DFT results

LAK gives a nanosheet of WSSe a calculated min. direct gap of 2.016 eV.
RPBE predicts that orthorhombic CdZnSeTe in #25 has a calculated band gap of 0.77 eV.
r2SCAN gives BaSrMoWO6 in P4mm (1 + 1 superlattice) a calculated band gap of 0.00 eV.
SCAN predicts that tetragonal Co<sub>2</sub>NiPtCu<sub>4</sub> in #99 (superlattice, 1/1 stacking) (remark: doubtful: it includes the strain energy of another functional's geometry) has a formation energy from the elements of 0.00 eV atom⁻¹.
PBE+D3(BJ) gives orthorhombic K<sub>2</sub>TlInO<sub>2</sub>Se<sub>2</sub> in #25 (superlattice, 2/2 stacking) an average DOS within approximately ±0.4 eV of the Fermi level of 0.203 states/eV per atom.
rev-vdW-DF2 gives a sheet of CoBr2 (two layers, parallel, Br over Br) an a of 3.677 Å, a mean nearest-neighbour distance of 2.566 Å, a vertical height h between the lowest and highest atoms of 9.523 Å and a vertical separation of the two layer centers of 6.640 Å.
PET-MAD-S 1.6 (machine-learned potential) gives tetragonal ordered Sn<sub>0.75</sub>Si<sub>0.125</sub>Ge<sub>0.125</sub> in #115 (superlattice, 3/3 stacking) a formation energy from the elements of 0.07 eV atom⁻¹.
SevenNet-l3i5+D3(BJ) (machine-learned potential) predicts that ScGaInN3 in Pm (1 + 1 superlattice) has a bulk modulus B<sub>0</sub> of 148 GPa.
LAK gives hexagonal CsCdBr<sub>3</sub> in #194 (remark: doubtful) a directional harmonic mean hole mass ⟨1/m<sub>h</sub>*⟩⁻¹ of 1.073 mₑ.
PBE+D3(BJ) gives hexagonal ordered W<sub>0.5</sub>Mo<sub>0.5</sub>Se<sub>2</sub> in #187 a formation energy from the elements of -0.62 eV atom⁻¹.
r2SCAN gives monoclinic HfSnO<sub>4</sub> in #14 (remark: doubtful: it includes the strain energy of another functional's geometry) a formation energy from the elements of -2.86 eV atom⁻¹.
PBE predicts that trigonal GaAlCO in #156 has a volume of 12.5 Å^3/atom.
PBEsol predicts that monoclinic LaScAg<sub>2</sub>O<sub>4</sub> in #10 (superlattice, 1/1 stacking) (remark: doubtful) has a directional harmonic mean hole mass ⟨1/m<sub>h</sub>*⟩⁻¹ of 0.890 mₑ.
revPBE predicts that orthorhombic Co<sub>2</sub>Pt<sub>3</sub>Ni<sub>3</sub> in #47 has an average DOS within approximately ±0.4 eV of the Fermi level of 1.304 states/eV per atom, a spin polarization P close to the Fermi level of -60.68 % and a maximum site-projected spin moment of 1.879 μB.
PBE+D3(BJ) gives TiMoSe2S2 in P-6m2 (2 + 2 superlattice) an average DOS within approximately ±0.4 eV of the Fermi level of 0.272 states/eV per atom.
PBE+D3(BJ) predicts that a nanosheet of ZrSSe (bilayer, 180° twist, S on top of Zr) (remark: doubtful) has a CBM depth below vacuum of 5.28 eV.
r2SCAN gives tetragonal ordered MgSe<sub>0.5</sub>S<sub>0.5</sub> in #123 (superlattice, 1/1 stacking) a ρ<sub>calc</sub> of 3.494 g/cm3, a mean nearest-neighbour distance of 2.665 Å, an a of 3.773 Å, a lattice parameter c of 5.330 Å, a mean Se–neighbor distance (6 nearest neighbors) of 2.667 Å and a mean S–neighbor distance (6 nearest neighbors) of 2.667 Å.
vdW-DF-cx gives orthorhombic NiPdGe<sub>2</sub> in #31 (superlattice, 2/2 stacking) a volume of 14.8 Å^3/atom.
WC gives MnAs in Pnma (remark: doubtful: it includes the strain energy of another functional's geometry) a formation energy from the elements of -0.26 eV atom⁻¹. When MnAs (hexagonal, P63/mmc) is measured, the formation enthalpy is -57 kJ/mol (298 K).
MACE-MPA-0 (machine-learned potential) gives orthorhombic Ag<sub>2</sub>AlInTe<sub>4</sub> in #17 (superlattice, 2/2 stacking) a polycrystalline shear modulus in the Voigt-Reuss-Hill approximation of 12.56 GPa, a polycrystalline Young's modulus (Hill) of 33.88 GPa, a Voigt-Reuss-Hill Poisson ratio ν<sub>VRH</sub> of 0.348, a polycrystalline longitudinal elastic wave velocity v<sub>l</sub> of 3.162 km s⁻¹, a speed of sound (shear waves, polycrystal) of 1.526 km s⁻¹ and a Debye temperature from elastic wave velocities of 158.6 K.
PBE predicts that layered perovskite Li<sub>2</sub>SrTa<sub>2</sub>O<sub>7</sub> in #139 has an a of 3.977 Å, a lattice parameter c of 18.46 Å, a ρ<sub>calc</sub> of 6.543 g/cm3, a mean nearest-neighbour distance of 2.050 Å and a mean Ta–neighbor distance (6 nearest neighbors) of 1.999 Å. As measured, it has a = 3.95, c = 18.2 Å (diffraction).
PET-MAD-S 1.6 (machine-learned potential) predicts that Zn4TeSSe2 in P3m1 (1 + 1 superlattice) has a bulk modulus B<sub>0</sub> of 59 GPa.
PBE+D3(BJ) predicts that a nanosheet of MoSTe (2L, θ = 0°, Te-over-hollow registry) has an interlayer binding energy E<sub>b</sub> of the two sheets of 0.596 J/m^2.
PBEsol predicts that orthorhombic Ni<sub>2</sub>BC in #57 (superlattice, 2/2 stacking) has a volume of 7.9 Å^3/atom.
PBE+D3(BJ) gives Zr2SSe3 in P3m1 a bulk modulus B<sub>0</sub> of 38 GPa.
LDA predicts that orthorhombic Fe<sub>2</sub>NiB<sub>3</sub> in #63 has a calculated band gap of 0.00 eV.
rev-vdW-DF2 predicts that monoclinic SnPtS<sub>4</sub> in #12 (remark: doubtful) has a directional harmonic mean hole mass ⟨1/m<sub>h</sub>*⟩⁻¹ of 0.509 mₑ.
PET-OMat-S (machine-learned potential) predicts that cubic Li<sub>2</sub>GaSb in #225 has a formation energy from the elements of -0.41 eV atom⁻¹.
LDA predicts that tetragonal PbSnF<sub>2</sub>I<sub>2</sub> in #99 has an electron band mass of 0.35 mₑ.
GLLB-SC gives cubic BaTiO3 in Pm-3m a calculated band gap of 3.74 eV. As measured, it has a band gap of 3.41 eV (thermal gap from high-temperature equilibrium conductivity (above 600 C), conductivity minimum vs PO2).
vdW-DF-C09 predicts that monoclinic AlGaB<sub>4</sub>N<sub>6</sub> in #6 (superlattice, 1/1 stacking) has an electron band mass of 0.43 mₑ.
PBEsol gives monoclinic PdNiGeSi in #6 an average DOS within approximately ±0.4 eV of the Fermi level of 0.283 states/eV per atom.